Task: estimate the DFT-PBEsol result for Co$_5$Ge (cobalt germanide) (P-3m1, #164).
Answer: ΔE$_f$ -0.02 eV/atom

Task: estimate the WC result for CaF2 (Fm-3m) (+0.5% uniaxial strain along [111]).
Answer: m$_h$* (harmonic average over directions) 1.959 m_0

Q: What does DFT-r2SCAN give for Fe$_2$NiB$_2$ (iron nickel boride) (P4/mbm, #127)?
A: The electronic DOS in a window of about ±0.2 eV centered on the Fermi energy is 0.479 states/eV per atom, the electron spin polarization in an energy window around E$_F$ is -28.82 % and the maximum local spin moment is 2.339 Bohr magnetons.

Task: estimate the DFT-PBEsol result for Pt4MgGa5 (Cm) (+2% uniaxial strain along [001]).
Answer: computed VBM–CBM gap 0.00 eV

Q: What does DFT-r2SCAN give for InGa$_6$N$_4$As$_3$ (R3m, #160) (+0.5% biaxial strain in the (0001) plane)?
A: The electronic DOS in a window of about ±0.4 eV centered on the Fermi energy is 0.088 states/eV per atom, the elastic strain energy is 0.528 meV/atom and the mean in-plane stress (negative in compression) is 1.062 GPa.

Task: estimate the optB86b-vdW result for LuIn3C3 (P63/mmc).
Answer: computed minimum vertical band gap 0.300 eV

Q: What does HSE06+D3 give for C16H11BrO (P21/c) (at 1.5 GPa)?
A: The mean atomic volume is 9.6 A^3/atom.
Measurements on C16H11BrO (P21/c) at ambient pressure find a volume of 10.64 Å³/atom (153 K, diffraction).

Q: What does DFT-r2SCAN give for CdI$_3$ (cadmium iodide) (C2, #5) (+2.4% biaxial strain in the (100) plane, other dimensions held)?
A: The nearest-neighbor distance averaged over all atoms is 2.839 Å, the shortest I–neighbor distance in the first coordination shell is 2.822 Å and the maximum distance from I to its first-shell neighbors is 2.938 Å.

Task: estimate the HISS result for the Ca-La-Rh-Sn compound Ca$_3$LaRh$_4$Sn$_8$ (Cm, #8) (at 3 GPa).
Answer: computed VBM–CBM gap 0.00 eV

Q: What does HSE03 give for the Ti-Ga compound TiGa$_3$ (Pm-3m, #221)?
A: The mean atomic volume is 15.7 A^3/atom.
In experiments on TiGa3 (I4/mmm), the volume is 15.67 Å³/atom (diffraction).

Task: estimate the DFT-HSE06 result for Pb$_3$Zn$_3$S$_2$Se$_4$ (P3m1, #156) (on the lattice of Hg3Zn3S2Se4).
Answer: computed VBM–CBM gap 1.05 eV

Q: What does DFT-PBEsol give for the Ti-Mn-Ga compound TiMn$_2$Ga (Fm-3m, #225) (on the lattice of TiRu2Ga) (remark: doubtful)?
A: The electronic DOS in a window of about ±0.2 eV centered on the Fermi energy is 0.614 states/eV per atom, the mean Fermi velocity ⟨v$_F$⟩ is 1.831 10⁵ m/s, the electron spin polarization in an energy window around E$_F$ is -69.79 %, the shear modulus (VRH average) is 65.87 GPa, the E$_{VRH}$ is 165.5 GPa and the c$_{11}$ is 177.1 GPa.